Formula	Symmetry	Case	Method	Remark	Ionisation energy [eV]	measured
ferroelectric lithium metatantalate	-	(11-20) surface plane, 7.7 Å thin film	DFT-PBE	-	7.0	-
monoclinic Mo2SSe3	Cm	freestanding sheet, 1 monolayer	HSE06@PBE	doubtful	5.4	-
MoSeTe	-	freestanding sheet	DFT (LDA)	doubtful	5.6	-
rhombohedral Ga2SeS	R3m	freestanding sheet, 2L	r2SCAN+rVV10	doubtful	5.8	-
rhombohedral aluminium monoxycarbide (Al2CO)	R3m	(11-20) surface plane, 8.1 Å thin film	DFT-PBE	-	4.8	-
monoclinic CdZnTe2	Cm	(010) surface plane, 4.4 Å thin film	DFT-PBEsol	-	5.4	-
monoclinic Ge2SSe	Pm	freestanding sheet, 2L	rev-vdW-DF2	doubtful	4.9	Ge2SSe (alloy, Pnma): ionisation energy = 5.6 eV (XPS)
WMoS3Se	Pm	sheet, 2 layers	PBE+D3(BJ)	doubtful	5.6	-
Sn2ScBiSb2Te8	-	freestanding sheet	DFT-PBEsol	doubtful	5.2	-
tetragonal Y2ScInN4	I-4m2	(100) surface plane, 9.6 Å thin film	DFT-PBE	-	3.6	-
In4TeSe2S	Pm	sheet, 1 layer	PBEsol+D3(BJ)	doubtful	5.8	-
R-Nb2O5	C2/m	(100) surface, 19.3 Å film	DFT-PBEsol	-	5.8	Nb2O5 (phase not stated): ionisation energy = 7.79 eV